Formula, Space group, Case, measured, Theory, Remark, Result
MgZn5Se4Te2, "P31m, trigonal", -, -, DFT (PBEsol), -, harmonic mean of the directional hole effective masses 0.265 m0; modulus of rigidity (Hill average) 23.30 GPa; isotropic Young's modulus in the Voigt–Reuss–Hill (VRH) scheme 61.39 GPa; second-order elastic constant C11 89.44 GPa; second-order elastic constant C12 43.17 GPa
Ta2RuAl3, "R-3m, rhombohedral", -, -, hybrid DFT (HSE06), -, E_f -0.52 eV per atom
KBaTi2O6, "Pmm2, orthorhombic", -, -, DFT (PBEsol), -, E_f -2.77 eV per atom
WVIr2, "P4/mmm, tetragonal", -, -, PET-OMat-S (machine-learned potential), -, modulus of rigidity (Hill average) 153.4 GPa; isotropic Young's modulus in the Voigt–Reuss–Hill (VRH) scheme 389.3 GPa; second-order elastic constant C11 557.0 GPa; second-order elastic constant C12 89.91 GPa; second-order elastic constant C13 194.8 GPa; second-order elastic constant C33 452.4 GPa
1T-SiTe2, -, "biaxial ε∥ = -1.2%, (0001) plane", -, DFT (LDA), doubtful, D(E) averaged from about 0.2 eV below to about 0.2 eV above EF 0.452 states/eV per atom; avg. Fermi velocity vF 6.281 10⁵ m/s
Zr2AuAg, "P4mm, tetragonal", -, -, WC, -, calculated VBM–CBM gap 0.00 eV
CsOsF6, "R-3, rhombohedral", [1-100] axis strained uniaxially by +1.5%, -, DFT (r2SCAN), -, lowest ω_opt(Γ) (< 0 if imaginary) 60.28 cm^-1
NaAgSe, Cmme, -, -, MACE-MPA-0 (machine-learned potential), doubtful: it relaxed to a cell whose proportions differ from the given one's by over 8%, modulus of rigidity (Hill average) 5.79 GPa; isotropic Young's modulus in the Voigt–Reuss–Hill (VRH) scheme 16.08 GPa; isotropic Poisson ratio (VRH) 0.390; polycrystalline P-wave velocity 2.790 km/s; transverse elastic wave velocity in the polycrystal 1.187 km/s; ΘD (elastic) 131.1 K
YGaN2, "R3m, rhombohedral", -, -, r²SCAN+SOC, doubtful: it includes the strain energy of another functional's geometry, E_f -0.97 eV per atom
Rh3Ga2Al, "P4/mmm, tetragonal", -, -, hybrid DFT (HSE06), -, atomic volume 13.3 Å³ per atom
CaTlSbBr5Cl, "P1, triclinic", -, -, DFT (LDA), doubtful, effective mass of electrons 0.80 m0
2H-SnS2, -, "biaxial ε∥ = -1.6%, (10-10) plane", unstrained SnS2 (P-3m1): smallest direct gap = 2.88 eV (optical measurement), HSE06+D3, -, calculated Eg (direct) 2.834 eV; energy difference ΔE with respect to the unstrained lattice 3.250 meV per atom; average of the two in-plane principal stresses (tension taken as positive) -1.349 GPa